{"formula": "LaH2F", "sg": "P6/mmm", "case": "+1% uniaxial strain along [11-20]", "xc": "PET-OMAD-S (machine-learned potential)", "atomic volume [Å³ per atom]": 17.2}
{"formula": "diamond cubic Si", "sg": "Fd-3m", "experimental value": "volume 20.02 Å³/atom (298 K, diffraction)", "xc": "r2SCAN", "atomic volume [Å³ per atom]": 20.1}
{"formula": "Co1 Pd1", "sg": "P3m1", "xc": "PBEsol", "atomic volume [Å³ per atom]": 12.7}
{"formula": "Ca1 I3 Rb1", "sg": "Pnma", "xc": "PBE", "atomic volume [Å³ per atom]": 44.2}
{"formula": "Al1 In3 N4", "sg": "Pm", "case": "-2% uniaxial strain along [100]", "xc": "PET-OMAD-S (machine-learned potential)", "atomic volume [Å³ per atom]": 14.0}
{"formula": "Ga1 Mg3 P1", "sg": "Pm-3m", "xc": "PBE", "atomic volume [Å³ per atom]": 23.6}
{"formula": "InSbSe3", "sg": "R3m", "case": "+0.75% biaxial strain in the (0001) plane", "xc": "rVV10", "atomic volume [Å³ per atom]": 27.5}
{"formula": "Al1 As1 In1 P1", "sg": "Pm", "case": "+3% uniaxial strain along [010]", "xc": "PBEsol", "atomic volume [Å³ per atom]": 24.3}